rVV10 gives LaFI2 [#194] an atomic volume of 31.5 Å³ per atom.

DFT (PBEsol) gives In3P2As [#119] an atomic volume of 26.3 Å³ per atom.

B3LYP gives ordered In0.8Al0.2As0.4Sb0.6 [#8] an atomic volume of 32.5 Å³ per atom.

DFT (PBEsol) gives PdCu2In [P4/mmm] an atomic volume of 14.3 Å³ per atom.

DFT (PBEsol) gives Ge3P4 [#227] an atomic volume of 19.1 Å³ per atom.

MS0 gives Ti6C [#162] an atomic volume of 15.9 Å³ per atom.

DFT (r2SCAN) gives Al3NiTa2 [#194] (at 20 GPa) an atomic volume of 13.3 Å³ per atom.

SevenNet-l3i5 (machine-learned potential) predicts that SnNiLuLi [#216] (-2% biaxial strain in the (001) plane) has an atomic volume of 16.5 Å³ per atom.

r2SCAN+D3(BJ) gives AgY [#221] an atomic volume of 23.3 Å³ per atom. In the lab, it shows a volume of 23.70 Å³/atom (diffraction).

r2SCAN+D3(BJ)-ATM predicts that arsenopyrite-type IrN2 (-1.2% biaxial strain in the (010) plane) has an atomic volume of 8.9 Å³ per atom.

PET-OMat-S (machine-learned potential) gives NiNb5 [#123] an atomic volume of 17.1 Å³ per atom. Measurements on NiNb5 (Fd-3m) find a volume of 16.44 Å³/atom (diffraction).

r2SCAN+D3(BJ) gives C5As4 [#161] an atomic volume of 22.7 Å³ per atom.